hybrid DFT (HSE06) gives Ba6Bi3S2 (I4/mmm) a ΔEf of -1.4 eV/atom.

rVV10 gives UFe6Ge6 (P6/mmm) (remark: doubtful) a ΔEf of -0.1 eV/atom.

In experiments on Ca2N (R-3m), the volume is 24.02 Å³/atom (298 K, diffraction). HSE06+D3(BJ) predicts that Ca₂N (R3̄m) has a cell volume per atom of 23 Å^3/atom.

PET-MAD-S 1.6 (machine-learned potential) predicts that Pb₂CdS₂Se (C2/m) has a bulk modulus B0 of 57 GPa.

AM05 gives TiCo₄Ge₃ (I4/mmm) ((001)-plane biaxial strain: +2.4%) a calculated Eg of 0.0 eV.

hybrid DFT (HSE06) predicts that Mn₂V₃AlS₈ (R3̄m) (in the unit cell of Mn₂Cr₃AlS₈) has a net magnetization of 0.3 μB/atom.

DFT (r2SCAN) predicts that Ba₂SrS₃ (P3̄m1) has a mh* (harmonic average over directions) of 0.608 mₑ, a Voigt–Reuss–Hill shear modulus of 28.26 GPa, a polycrystalline Young's modulus (Hill) of 70.61 GPa, a second-order elastic constant C11 of 81.54 GPa and a second-order elastic constant C12 of 25.54 GPa.

Measurements on unstrained Al2Se3 (wurtzite, P63mc) find a band gap of 3.1 eV (298 K). hybrid DFT (HSE06) gives Al₂Se₃ (Pna2₁) (uniaxial strain ∥ [100]: +1.6%, transverse dimensions constant) a calculated minimum direct band gap of 1.757 eV.

PET-OMat-S (machine-learned potential) gives ordered HgS₀.₂₅Se₀.₇₅ (P3m1) a ΔEf of -0.2 eV/atom.

r2SCAN+D3(BJ) gives C5H4N2Se2 (P21/m) (+2% biaxial strain in the (010) plane) a strain-induced change in total energy of 1.703 meV per atom and an average in-plane stress (tensile positive) of 1.058 GPa.

DFT (r2SCAN) gives InSbSe₂ (C2/m) a ΔEf of -0.4 eV/atom.

DFT (r2SCAN) gives ErCu₂As₂ (P3̄m1) a ΔEf of -0.8 eV/atom.

HSE06+D3 gives SbGaCl₆ (C2) a D_calc of 3.052 g/cm³, a mean distance to the closest neighbouring atom of 2.410 Å, a unit-cell edge length a of 6.468 Å, a b-axis lattice constant of 11.25 Å, a unit cell dimension c of 6.412 Å and a conventional unit-cell parameter β of 109.5 deg.

hybrid DFT (HSE06) predicts that MgC₂ (P4₂/mnm) ((001)-plane biaxial strain: -0.8%) has an out-of-plane strain ε⊥ for the (001) orientation of 0.562 %.

rev-vdW-DF2 gives InAlS₂Se (Cmc2₁) ((010)-plane biaxial strain: -1.5%) (remark: doubtful) a mh* (harmonic average over directions) of 0.805 mₑ.

DFT (r2SCAN) predicts that Hf₃InN₂ (P6₃/mmc) (at 16 GPa) has a unit-cell edge length a of 3.120 Å, a D_calc of 13.57 g/cm³, a mean distance to the closest neighbouring atom of 2.336 Å and an average distance from the Hf site to the atoms in its nearest-neighbour shell of 2.211 Å.

DFT (r2SCAN) gives RuRhCo₆ (Pmm2) ((001)-plane biaxial strain: -1%) an electronic density of states near the Fermi level (within about 0.2 eV) of 0.939 states/eV per atom, a spin polarization ratio near the Fermi energy of -32.29 % and a maximum atom-resolved spin moment of 1.878 Bohr magnetons.

DFT-LDA predicts that ordered Al₀.₇₅In₀.₂₅SF (P3m1) has a calculated minimum direct band gap of 3.290 eV.

hybrid DFT (HSE06) gives anti-Ruddlesden–Popper Ca₄Bi₂O a calculated Eg of 1.5 eV.

r2SCAN+D3(BJ) gives C₅F₃BrOS (P2₁/c) (remark: doubtful: it relaxed to a cell whose proportions differ from the given one's by over 8%) a calculated Eg of 3.3 eV.

DFT (PBEsol) gives Nb3MoCo2Cu2 (P4mm) a ΔEf of 0.1 eV/atom.

PET-OMat-S (machine-learned potential) predicts that InSb₄Se₇ (P3̄m1) (remark: doubtful: it includes the strain energy of another functional's geometry) has a ΔEf of -0.3 eV/atom.

r2SCAN+rVV10 gives Mg6TiS8 (Fm-3m) a ΔEf of -1.7 eV/atom.

TPSS gives Sc3CoCu2 (P4/mmm) (on the lattice of Sc3CoAu2) a net magnetization of 0.0 μB/atom.

CHGNet 0.3.0 (machine-learned potential) gives ordered ZnS₀.₅Te₀.₅ (I4̄2d) a cell volume per atom of 25 Å^3/atom.

DFT (r2SCAN) predicts that La₈Hg₂Ag (C2/m) has an electronic density of states near the Fermi level (within about 0.4 eV) of 1.055 states/eV per atom.

optB88-vdW gives ordered Mo₀.₅W₀.₅Pt₂Si₃ (Pm) an electronic density of states near the Fermi level (within about 0.4 eV) of 0.221 states/eV per atom.

In the lab, Au5Sn (R32) shows a = 5.092, c = 14.333 Å (diffraction) and a density of 17.08 g/cm³ (ζ', hcp). DFT (r2SCAN) predicts that Au₅Sn (R32) has a unit-cell edge length a of 5.133 Å, a unit cell dimension c of 14.53 Å, a D_calc of 16.58 g/cm³, a mean distance to the closest neighbouring atom of 2.932 Å, a min. Sn–1NN distance of 2.964 Å and a longest Sn–X distance (X = first-shell neighbor) of 2.973 Å.

PET-OMAD-S (machine-learned potential) gives Y3Rh2CuIn3 (P-62m) a second-order elastic constant C44 of 52.29 GPa, a Poisson's ratio (Voigt–Reuss–Hill average) of 0.326, an aggregate compressional wave velocity VP of 4.223 km s⁻¹, a S-wave velocity of the polycrystalline material of 2.146 km s⁻¹ and a θD from elastic constants of 262.3 K.

PET-OMat-S (machine-learned potential) gives NdZnIn₃ (I4mm) a cell volume per atom of 25 Å^3/atom.

LAK predicts that Y₂NiZnO₆ (R3̄) has a calculated minimum direct band gap of 2.082 eV.

HSEsol predicts that Mg2Ti2Ir2InAl (P-4m2) (+1% biaxial strain in the (001) plane, other dimensions held) has an E_onset (α = 10 μm⁻¹) of 1.845 eV, a power reflection coefficient at 589 nm of 54.40 %, a refractive index at 589 nm of 6.206, an Im(ñ) at 589 nm of 1.585, a refractive index at 193 nm of 1.510 and an Im(ñ) at 193 nm of 2.523.